DFT results

Nb3 P4 Ta1 (Cc, No. 9) (Cc ordered phase, 50% dissimilar pairs) was studied in PBEsol, where its volume equals 16 Å³ per atom.

Co1 Si1 (F4̄3m, No. 216) was studied in PBE (remark: doubtful: it includes the strain energy of another functional's geometry), where its formation energy equals 0.4 eV per atom. When Co1 Si1 (P213) is measured, the formation enthalpy is -100 kJ/mol, or -0.52 eV/atom (298 K).

Within LDA (VWN), Ge3 Ti3 V2 (P6₃/mcm, No. 193) (ε_[0001] = +0.8%, uniaxial) is found to have a density of states within about 0.4 eV of the Fermi level of 0.770 states/eV per atom.

Ge6 Ta2 W1 (C222, No. 21) (-4.5% strain along the [100] axis, no transverse cell relaxation) was studied in MACE-MPA-0 (machine-learned potential), where its energy relative to the unstrained cell equals 37.16 meV/atom and its uniaxial stress, positive in tension equals -17.84 GPa.

Within PBE, CuAu-ordered GaAlAs2 (P-4m2) (-2% biaxial strain in the (001) plane) (remark: without LO-TO splitting) is found to have a highest zone-center phonon of 370 cm⁻¹.

Within PBEsol+D3(BJ), S3 Te2 Zn5 (I4̄m2, No. 119) (remark: without LO-TO splitting) is found to have a highest zone-center phonon of 313 cm⁻¹.

Within PBE, Al2 Co1 Ni1 (Fm3̄m, No. 225) is found to have a magnetic moment of 0.2 μB per atom.

Ba1 O1 S1 Zn1 (Cmcm, No. 63) was studied in LDA, where its formation energy equals -2.1 eV per atom.

Within PET-OMat-S (machine-learned potential), Cl6 Cs1 Rb1 Sn2 (P4/mmm, No. 123) is found to have a volume of 36 Å³ per atom.

As1 P1 Se3 (C2/m, No. 12) was studied in PET-OMAD-S+D3(BJ) (machine-learned potential), where its lowest optical phonon at the zone centre (negative if imaginary) equals 68.29 cm⁻¹.

Within CHGNet 0.3.0 (machine-learned potential), Pd (Fd3̄m, No. 227) is found to have a volume of 16 Å³ per atom. In experiments on Pd (Fm-3m), the volume is 14.75 Å³/atom (diffraction).

Within PBE+SOC, rock-salt GeTe is found to have a bulk modulus of 49 GPa. In the lab, GeTe (R3m) shows a bulk modulus of 36.7 GPa (resonant ultrasound spectroscopy at room temperature).